cubic Hf1 Mn1 Os1 V1 (space group F-43m) by PBE+rVV10L => mean atomic volume 15 Å^3/atom
trigonal Ag2 Al1 O4 Sc1 (space group P-3m1) by LDA => me* 0.47 mₑ
HfTi2TaO8 (space group Imm2) by WC (remark: doubtful: it includes the strain energy of another functional's geometry) => formation enthalpy -3.2 eV per atom
Ba4Mg2In2Si3Ge (space group Fmm2), +1% uniaxial strain along [001] by PBEsol => maximum first-shell bond length around barium 3.650 Å, mean transverse normal strain -0.231 %
AlGa3O6 (space group Cm), +1.5% biaxial strain in the (001) plane, other dimensions held by HSE06@PBE => theoretical minimum direct band gap 4.254 eV; vs lab value: Al0.5Ga1.5O3 (alloy, monoclinic beta, C2/m): band gap = 5.15 eV (film, XPS energy loss onset)
MgCdZn3S5 (space group R3m) by PBEsol => me* 0.16 mₑ
Rb3CrBr6 (space group I4/mmm), at 2 GPa by PBEsol => max. atomic spin moment ms 2.697 μ_B
tetragonal Co1 Ru1 Si2 (space group P4/mmm), at 9 GPa by r²SCAN => density of states N(E) averaged over approximately EF ± 0.2 eV 0.405 states/eV per atom
chalcostibite-type copper antimony diselenide, +3% biaxial strain in the (001) plane, other dimensions held by HSE06 => theoretical minimum direct band gap 1.097 eV
tetragonal Ba2InNbO6 (barium indium niobate) (space group P4/mmm), +0.5% biaxial strain in the (001) plane by PBE (remark: doubtful: the gap is so narrow that the bands may be inverted) => hole effective mass mh* harmonically averaged over directions 0.641 mₑ
bcc Fe (space group Im-3m) by PBE (remark: doubtful) => polycrystalline longitudinal elastic wave velocity vl 6.091 km s⁻¹, isotropic aggregate VS 3.222 km s⁻¹, elastic-constant Debye temperature TD 477.6 K; vs lab value: longitudinal speed of sound = 5.84 km/s, transverse speed of sound = 3240 m/s (298 K, Armco iron), Debye temperature = 470 K (compiled low-temperature limit)
tetragonal MgO (magnesia) (space group P4/mmm) by LDA => theoretical bandgap 1.8 eV; vs lab value: MgO (Fm-3m): band gap = 7.8 eV
rhombohedral Li1 O2 Sb1 (space group R-3m) by PBE (remark: doubtful) => ε∞ (isotropic average) 6.645
tetragonal In1 N3 Sc2 (space group I4/mmm), -2.25% uniaxial strain along [001] by PBEsol => mean atomic volume 12 Å^3/atom
Sn2SSe3 (space group P-3m1), +0.5% biaxial strain in the (0001) plane by PBE+D3(BJ) => hole effective mass mh* harmonically averaged over directions 0.589 mₑ, strain energy per atom 0.438 meV atom⁻¹, average of the two in-plane principal stresses (tension taken as positive) 0.584 GPa
cubic Au1 Cu2 Sn1 (space group Fm-3m), on the lattice of Cu2CoSn by WC => density of states N(E) averaged over approximately EF ± 0.2 eV 0.195 states/eV per atom, mean magnitude of the group velocity on the Fermi surface 13.18 10⁵ m/s
hexagonal MnTe (manganese(II) telluride) (space group P63/mmc), -1% uniaxial strain along [11-20] by PBEsol (remark: not the ground state; doubtful) => mean atomic volume 21 Å^3/atom; vs lab value: unstrained MnTe (Fm-3m): volume = 26.73 Å³/atom (diffraction)
cubic Ag2 In1 Sn1 (space group Fm-3m), at 12 GPa by r²SCAN => density of states N(E) averaged over approximately EF ± 0.2 eV 0.407 states/eV per atom, mean magnitude of the group velocity on the Fermi surface 11.70 10⁵ m/s
2H-SnS2 (space group P-3m1), -3% uniaxial strain along [11-20] by PBE+D3(BJ) (remark: without LO-TO splitting) => highest optical phonon frequency at Γ 341 cm⁻¹; vs lab value: unstrained SnS2 (P-3m1): highest zone-centre phonon = 339 cm⁻¹ (single crystal, room-temperature far-infrared reflectivity)
monoclinic F5 Fe1 Li2 (space group C2/c) by PBE+U => unit-cell parameter a 10.20 Å, unit-cell edge length b 5.138 Å, lattice parameter c 7.241 Å, lattice parameter β (conventional cell) 111.8 deg
tetragonal In1 Lu2 N4 Sc1 (space group I-4m2), -0.75% biaxial strain in the (110) plane by RPBE => strain energy per atom 1.695 meV atom⁻¹, average of the two in-plane principal stresses (tension taken as positive) -2.752 GPa
monoclinic Cr1 Mn1 O8 V2 (space group C2/m), +0.5% biaxial strain in the (001) plane by LDA => theoretical bandgap 0.0 eV
orthorhombic O8 Si3 Sn1 (space group Cmmm), +2.25% shear strain between [010] and [001] by SevenNet-0 (machine-learned potential) => strain energy per atom 1.511 meV atom⁻¹, shear stress 2.364 GPa
orthorhombic Hf1 Sn1 Te4 (space group Imma) by PET-OMAD-S (machine-learned potential) => K0 26 GPa